Relaxed structures from a DFT study of Ir on Zr's site in ZrO2 (Pca21)

They can include metastable forms and reference structures, such as a clean host or a free molecule. Learned potentials proposed many of the starting structures, and made any amorphous part.

A periodic cell (IrO64Zr31, charge +3, atomic moments summing to 1.8 μB), relaxed in r2SCAN with forces of up to 0.12 eV/Å left:
96
Lattice="10.5722 0 0 5.2861 -10.1442 0 5.2861 0 -10.1948" pbc="T T T"
Zr 16.008 -8.943 -10.173
Zr 13.435 -6.179 -10.168
Zr 18.561 -6.262 -10.133
Zr 8.186 -1.289 -10.13
Ir 10.99 -8.908 -10.025
O 20.118 -9.887 -9.121
O 14.737 -9.987 -8.887
O 11.989 -5.274 -8.881
O 17.274 -5.235 -8.898
O 9.34 -4.855 -8.901
O 14.637 -4.858 -8.906
O 6.804 -0.087 -8.943
O 12.095 -0.127 -8.881
O 11.276 -7.971 -8.419
O 16.601 -7.883 -8.394
O 13.935 -7.263 -8.384
O 8.694 -7.247 -8.379
O 11.329 -2.854 -8.445
O 6.051 -2.826 -8.416
O 13.957 -2.128 -8.367
O 8.687 -2.176 -8.339
Zr 5.143 -1.192 -7.66
Zr 13.196 -8.957 -7.57
Zr 18.33 -8.892 -7.608
Zr 15.694 -6.231 -7.61
Zr 10.384 -6.14 -7.585
Zr 7.762 -3.868 -7.628
Zr 13.061 -3.842 -7.626
Zr 10.5 -1.194 -7.609
O 14.479 -9.959 -6.354
O 9.169 -9.937 -6.448
O 6.504 -5.239 -6.36
O 9.154 -4.872 -6.362
O 14.422 -4.875 -6.353
O 6.542 -0.17 -6.408
O 11.785 -5.212 -6.335
O 11.807 -0.152 -6.314
O 12.49 -7.922 -5.871
O 9.849 -7.264 -5.859
O 12.488 -2.829 -5.854
O 4.579 -2.16 -5.852
O 7.206 -7.932 -5.812
O 15.133 -7.274 -5.823
O 7.207 -2.875 -5.836
O 9.87 -2.188 -5.834
Zr 10.739 -8.961 -5.125
Zr 16.015 -8.953 -5.051
Zr 8.096 -6.249 -5.092
Zr 13.366 -6.243 -5.08
Zr 5.432 -3.855 -5.102
Zr 8.087 -1.186 -5.115
Zr 13.376 -1.163 -5.1
Zr 10.739 -3.846 -5.041
O 14.619 -9.963 -3.852
O 9.332 -9.936 -3.841
O 6.687 -5.271 -3.822
O 12.015 -5.255 -3.791
O 9.353 -4.915 -3.82
O 14.639 -4.873 -3.816
O 6.681 -0.214 -3.836
O 11.99 -0.211 -3.725
O 8.66 -2.258 -3.353
O 11.265 -7.94 -3.33
O 8.621 -7.264 -3.273
O 13.961 -7.281 -3.258
O 6.002 -2.893 -3.276
O 3.358 -2.218 -3.323
O 6.01 -7.954 -3.227
O 11.288 -2.899 -3.239
Zr 13.011 -8.979 -2.57
Zr 7.79 -8.95 -2.57
Zr 10.423 -6.26 -2.554
Zr 5.14 -6.227 -2.636
Zr 7.766 -3.908 -2.571
Zr 5.095 -1.198 -2.573
Zr 13.06 -3.893 -2.535
Zr 10.298 -1.203 -2.545
O 8.876 -0.05 -1.434
O 9.013 -10.031 -1.254
O 6.509 -5.368 -1.25
O 9.158 -4.869 -1.27
O 6.244 -10.125 -1.167
O 11.775 -5.251 -1.245
O 3.874 -5.089 -1.244
O 6.348 -0.179 -1.241
O 12.508 -7.937 -0.752
O 9.814 -7.29 -0.76
O 7.205 -2.932 -0.764
O 1.921 -2.849 -0.752
O 4.549 -2.294 -0.772
O 9.846 -2.204 -0.728
O 7.241 -7.992 -0.608
O 4.626 -7.663 -0.598
Zr 5.464 -3.945 -0.01
Zr 10.725 -3.867 -0.02
Zr 8.023 -1.223 -0.032
